{"formula": "ordered Mg0.5Zn0.5Te", "sg": "P-4m2, no. 115", "xc": "GGA-PBEsol", "frequency of the lowest Γ-point optical mode (negative values denote imaginary frequencies) [cm⁻¹]": 50.67}
{"formula": "MoSSe", "sg": "P-6m2, no. 187", "case": "-1.6% uniaxial strain along [1-100]", "xc": "CHGNet 0.3.0+D3(BJ) (machine-learned potential)", "elastic strain energy [meV atom⁻¹]": 1.796, "uniaxial tensile stress (negative in compression) [GPa]": -1.952}
{"formula": "InAgTe2", "sg": "P-421m", "case": "+4.5% biaxial strain in the (100) plane", "xc": "r²SCAN", "average volume per atom [Å³/atom]": 30.1, "lab value": "unstrained InAgTe2 (I-42d): volume 33.02 Å³/atom (diffraction)"}
{"formula": "ZrTaSi", "sg": "Pnma, no. 62", "xc": "GGA-PBEsol", "enthalpy of formation [eV/atom]": -0.78}
{"formula": "spinel magnesium thioaluminate", "xc": "GGA-PBEsol", "harmonic average of the effective mass of holes over crystal directions [m₀]": 0.802}
{"formula": "ordered AlSb0.25P0.25As0.5", "sg": "Pm, no. 6", "case": "-1% biaxial strain in the (001) plane", "xc": "PET-OMat-S (machine-learned potential)", "average volume per atom [Å³/atom]": 24.0}
{"formula": "cubic barium ruthenate", "xc": "r²SCAN", "second-order elastic constant C44 [GPa]": 93.83, "highest spin moment of any atom [μ_B]": 1.299, "Poisson's ratio (Hill)": 0.252, "vL (polycrystal) [km/s]": 6.493, "transverse wave speed cT in a polycrystalline solid [km/s]": 3.737, "elastic-constant Debye temperature TD [K]": 525.4}
{"formula": "GaAlO3", "sg": "Cm, no. 8", "case": "-3% biaxial strain in the (010) plane, other dimensions held", "xc": "GGA-PBE", "mean nearest-neighbor separation [Å]": 1.811, "shortest bond length from O to its first coordination sphere [Å]": 1.760, "longest O bond length in the first coordination shell [Å]": 2.075}
{"formula": "Co5Pd2", "sg": "C2/m, no. 12", "case": "+1.5% biaxial strain in the (100) plane", "xc": "EAM (force field)", "elastic strain energy [meV atom⁻¹]": 4.496, "average in-plane stress (tensile positive) [GPa]": 3.843}
{"formula": "Cd2AsBr", "sg": "R-3m, no. 166", "xc": "DFT-LDA", "density of electronic states g(E) within roughly 0.2 eV on either side of the Fermi level [states/eV per atom]": 0.214, "mean carrier speed at the Fermi energy [10⁵ m/s]": 6.588, "modulus of rigidity (Hill average) [GPa]": 17.73, "Hill-averaged Young's modulus [GPa]": 48.11, "second-order elastic constant C11 [GPa]": 83.23, "second-order elastic constant C12 [GPa]": 46.50}
{"formula": "MgRu2", "sg": "Fd-3m", "xc": "GGA-PBEsol", "incompressibility [GPa]": 181}
{"formula": "ordered Ta0.5Nb1.5CN", "sg": "Pmm2, no. 25", "case": "+1.5% biaxial strain in the (001) plane, other dimensions held", "xc": "r²SCAN", "density of electronic states g(E) within roughly 0.2 eV on either side of the Fermi level [states/eV per atom]": 0.551, "elastic strain energy [meV atom⁻¹]": 11.96, "average in-plane stress (tensile positive) [GPa]": 11.26}
{"formula": "EuMnCoAs2", "sg": "I-4m2, no. 119", "case": "-2.4% uniaxial strain along [110]", "xc": "GGA-PBEsol", "remark": "doubtful", "density of electronic states g(E) within roughly 0.2 eV on either side of the Fermi level [states/eV per atom]": 0.907, "spin polarisation in the vicinity of the Fermi level [%]": 30.00}
{"formula": "Cd3PbO4", "sg": "I4mm", "xc": "rVV10", "average volume per atom [Å³/atom]": 17.3}
{"formula": "InCuSn", "sg": "I4/mmm, no. 139", "xc": "GGA-PBE", "density of electronic states g(E) within roughly 0.2 eV on either side of the Fermi level [states/eV per atom]": 0.354}
{"formula": "CuPt-ordered In0.5Ga0.5P", "sg": "R3m, no. 160", "case": "+3% biaxial strain in the (0001) plane", "xc": "MACE-MPA-0 (machine-learned potential)", "average volume per atom [Å³/atom]": 24.9}
{"formula": "ordered Sn1.5Ge0.5C", "sg": "Cmc2_1, no. 36", "xc": "GGA-PBE", "theoretical density [g cm⁻³]": 6.209, "mean nearest-neighbor separation [Å]": 2.292, "lattice parameter a [Å]": 3.803, "b-axis length [Å]": 20.09, "cell parameter along the c axis [Å]": 6.341, "mean first-shell distance ⟨R⟩ for the Sn site [Å]": 2.255}
{"formula": "Zr2NbN3", "sg": "I4/mmm", "case": "+0.5% uniaxial strain along [001]", "xc": "SevenNet-0 (machine-learned potential)", "average volume per atom [Å³/atom]": 12.0}
{"formula": "BaMo6S8", "sg": "R-3, no. 148", "case": "-1% biaxial strain in the (0001) plane", "xc": "GGA-PBEsol", "average volume per atom [Å³/atom]": 18.5, "lab value": "unstrained BaMo6S8 (R-3): volume 19.54 Å³/atom (177 K, diffraction)"}
{"formula": "In2AlAs2Sb", "sg": "Imm2, no. 44", "case": "-2% uniaxial strain along [001]", "xc": "PBE+D3", "elastic strain energy [meV atom⁻¹]": 1.653, "uniaxial tensile stress (negative in compression) [GPa]": -0.891}
{"formula": "Cr6Fe6C", "sg": "Fd-3m, no. 227", "xc": "GGA-PBE", "net magnetic moment μ [μ_B/atom]": 0.33}
{"formula": "CdZnHf4O10", "sg": "Amm2", "xc": "HSE06@PBE", "calculated electronic band gap [eV]": 5.26}
{"formula": "LiCdC12", "sg": "P6/mmm, no. 191", "xc": "GGA-PBE", "enthalpy of formation [eV/atom]": -0.08}
{"formula": "ordered W0.75Mo0.25SeTe", "sg": "Cm, no. 8", "xc": "rSCAN", "effective mass of electrons [m₀]": 0.50}